{"compound": "RuNi3Si2", "space_group": "P-3m1", "method": "GGA-PBE", "density of states N(E) averaged over approximately E_F ± 0.2 eV [states/eV per atom]": 0.591}
{"compound": "In2Al2N3Sb", "space_group": "P3m1, trigonal", "system": "-1% (0001) biaxial strain", "method": "rev-vdW-DF2", "density of states N(E) averaged over approximately E_F ± 0.2 eV [states/eV per atom]": 0.143, "energy relative to the unstrained structure [meV atom⁻¹]": 2.895, "mean in-plane normal stress in the tension-positive convention [GPa]": -2.720}
{"compound": "fluorite-type CoSi2", "space_group": "Fm-3m, cubic", "system": "-0.75% (110) biaxial strain", "method": "revPBE", "cell volume per atom [Å³/atom]": 13, "experimental value": "unstrained CoSi2 (Fm-3m): volume = 12.87 Å³/atom (diffraction)"}
{"compound": "aluminum niobium oxide (AlNbO4)", "space_group": "P-4m2, tetragonal", "method": "AM05", "remark": "without LO-TO splitting", "maximum zone-center phonon frequency (no LO-TO splitting) [cm-1]": 727}
{"compound": "Ti3VC2N2", "space_group": "R3m, rhombohedral", "system": "-1.5% (0001) biaxial strain", "method": "r²SCAN", "density of states N(E) averaged over approximately E_F ± 0.2 eV [states/eV per atom]": 0.395, "energy relative to the unstrained structure [meV atom⁻¹]": 8.783, "mean in-plane normal stress in the tension-positive convention [GPa]": -9.633}
{"compound": "GeBi2Te4", "system": "freestanding sheet", "method": "GGA-PBEsol", "remark": "without LO-TO splitting", "maximum zone-center phonon frequency (no LO-TO splitting) [cm-1]": 156}
{"compound": "SnPtTe4", "space_group": "P2/m", "system": "-2.4% uniaxial strain along [010]", "method": "GGA-PBEsol", "length of lattice vector a [angstrom]": 5.472, "unit cell dimension b [angstrom]": 4.031, "lattice parameter c [angstrom]": 7.289, "crystal density [g/cc]": 8.515, "mean nearest-neighbour distance [angstrom]": 2.756, "distance from tellurium to the closest atom in its first coordination shell [angstrom]": 2.704}
{"compound": "MgZn4S4Se", "space_group": "R3m, rhombohedral", "method": "GGA-PBEsol", "m_h* (harmonic average over directions) [m_0]": 0.401}
{"compound": "lithium vanadium oxide (LiV2O4)", "space_group": "Fd-3m, cubic", "system": "initial space group Fd-3m", "method": "GGA-PBE", "crystal density [g/cc]": 4.062, "mean nearest-neighbour distance [angstrom]": 1.951, "length of lattice vector a [angstrom]": 8.268, "minimum distance from V to any other atom [angstrom]": 1.986, "experimental value": "a = 8.22 Å (spinel)"}
{"compound": "ordered Hf0.4Zr0.6O2", "space_group": "R-3m, rhombohedral", "system": "uniaxial strain ε = -2% along [0001]", "method": "GGA-PBE", "length of lattice vector a [angstrom]": 3.634, "lattice parameter c [angstrom]": 43.28, "crystal density [g/cc]": 7.956, "mean nearest-neighbour distance [angstrom]": 2.176, "distance from hafnium to the closest atom in its first coordination shell [angstrom]": 2.157, "longest Hf–neighbour distance in the first coordination sphere [angstrom]": 2.210}
{"compound": "WMoS3Se", "system": "freestanding sheet", "method": "PET-OMat-S (machine-learned potential)", "average two-dimensional elastic modulus E_2D [N/m]": 113.7}
{"compound": "InVP2Cl2", "space_group": "Pm, monoclinic", "system": "+0.5% (100) biaxial strain", "method": "rev-vdW-DF2", "length of lattice vector a [angstrom]": 4.469, "unit cell dimension b [angstrom]": 3.423, "lattice parameter c [angstrom]": 8.258, "crystal density [g/cc]": 3.928, "mean nearest-neighbour distance [angstrom]": 2.443, "distance from chlorine to the closest atom in its first coordination shell [angstrom]": 2.345}
{"compound": "rutile GeO2", "space_group": "P4_2/mnm, tetragonal", "system": "+2% (100) biaxial strain", "method": "r²SCAN", "m_h* (harmonic average over directions) [m_0]": 1.434, "energy relative to the unstrained structure [meV atom⁻¹]": 9.771, "mean in-plane normal stress in the tension-positive convention [GPa]": 8.675}
{"compound": "Mg6As2BiSb", "space_group": "Aem2, orthorhombic", "method": "SevenNet-l3i5 (machine-learned potential)", "cell volume per atom [Å³/atom]": 27}
{"compound": "α-PbO", "space_group": "P4/nmm", "method": "r²SCAN+D3(BJ)", "length of lattice vector a [angstrom]": 3.992, "lattice parameter c [angstrom]": 5.031, "crystal density [g/cc]": 9.247, "mean nearest-neighbour distance [angstrom]": 2.322, "experimental value": "a = 3.974, c = 5.022 Å (litharge), density = 9.14 g/cm³ (litharge, printed as specific gravity)"}
{"compound": "LiBS2", "space_group": "P3m1, trigonal", "method": "PBE0@PBE", "calculated min. direct gap [eV]": 3.102}
{"compound": "cesium ruthenium chloride (Cs2RuCl6)", "space_group": "Fm-3m, cubic", "system": "uniaxial strain ε = +1.5% along [001]", "method": "GGA-PBE", "calculated energy gap [eV]": 0.0}
{"compound": "ordered Sn0.5Ge0.4Si0.1", "space_group": "Cm, monoclinic", "system": "uniaxial strain ε = +1% along [010]", "method": "LDA", "cell volume per atom [Å³/atom]": 27}
{"compound": "ScMn6Sn6", "space_group": "P6/mmm", "system": "spins ferromagnetic", "method": "LDA (VWN)", "density of states N(E) averaged over approximately E_F ± 0.4 eV [states/eV per atom]": 0.602, "spin polarization around the Fermi energy [%]": -9.12, "max. atomic spin moment m_s [μB]": 2.196, "experimental value": "ScMn6Sn6 (P6/mmm): ordered moment = 2.19 μB (for Mn, 2 K, neutron diffraction)"}
{"compound": "Mn6GaSn intermetallic", "space_group": "P-6m2, hexagonal", "system": "uniaxial strain ε = +1.6% along [0001]", "method": "LDA", "density of states N(E) averaged over approximately E_F ± 0.2 eV [states/eV per atom]": 1.512, "spin polarization around the Fermi energy [%]": 58.47, "max. atomic spin moment m_s [μB]": 1.237}
{"compound": "In2Ga2P3As", "space_group": "R3m", "system": "+3% uniaxial strain along [0001]", "method": "LDA", "energy relative to the unstrained structure [meV atom⁻¹]": 8.240, "axial stress under uniaxial loading (tensile positive) [GPa]": 3.784}
{"compound": "ordered Ge0.25Si0.75", "space_group": "R-3m, rhombohedral", "method": "GFN1-xTB (tight binding)", "cell volume per atom [Å³/atom]": 23}
{"compound": "Cd2ZnSe3", "space_group": "P3m1", "method": "Stillinger-Weber (force field)", "polycrystalline shear modulus in the Voigt-Reuss-Hill approximation [GPa]": 30.11, "Young's modulus (Voigt–Reuss–Hill average) [GPa]": 77.00, "elastic constant C11 [GPa]": 107.9, "elastic constant C12 [GPa]": 39.78, "elastic constant C13 [GPa]": 32.84, "elastic constant C33 [GPa]": 96.37}
{"compound": "Fe5Co4Pd intermetallic", "space_group": "P4/mmm, tetragonal", "system": "+1% (001) biaxial strain", "method": "vdW-DF-C09", "net magnetization [μB/atom]": 2.1}
{"compound": "Sr2InPS6", "space_group": "Pmm2, orthorhombic", "method": "GGA-PBEsol", "density of states N(E) averaged over approximately E_F ± 0.2 eV [states/eV per atom]": 0.024}
{"compound": "AuH4BiO4", "space_group": "P2/m, monoclinic", "method": "PBE+D3(BJ)", "m_h* (harmonic average over directions) [m_0]": 0.648}
{"compound": "WSSe", "space_group": "P-6m2, hexagonal", "system": "-0.8% (0001) biaxial strain", "method": "PET-MAD-S 1.6+D3(BJ) (machine-learned potential)", "cell volume per atom [Å³/atom]": 19}
{"compound": "ordered GaTe0.5Se0.5", "space_group": "P3m1, trigonal", "system": "+1.6% (0001) biaxial strain", "method": "PBEsol+D3", "remark": "doubtful: the gap is so narrow that the bands may be crossed or inverted", "calculated energy gap [eV]": 0.1, "experimental value": "GaTe0.5Se0.5 (alloy, monoclinic, C2/m): band gap = 1.8 eV (nanostructure, photoluminescence)"}
{"compound": "hexagonal-diamond Ge", "space_group": "P6_3/mmc, hexagonal", "method": "GFN1-xTB (tight binding)", "cell volume per atom [Å³/atom]": 24, "experimental value": "Ge (Fd-3m): volume = 22.63 Å³/atom (298 K, diffraction)"}
{"compound": "PtNi2CuAl2", "space_group": "P4mm", "method": "GGA-PBE", "heat of formation [eV/atom]": -0.4}
{"compound": "molybdenum sulfide (MoS3)", "system": "freestanding sheet", "method": "GGA-PBE", "remark": "doubtful: the cells may differ in a second way, such as a distortion that only some of them made, so their differences needn't come from the stated change", "E_vac − E_CBM [eV]": 5.4}
{"compound": "ReSTe", "space_group": "P-6m2, hexagonal", "method": "PBE+D3(BJ)", "cell volume per atom [Å³/atom]": 20, "experimental value": "ReSTe (F-43m): volume = 21.19 Å³/atom (diffraction)"}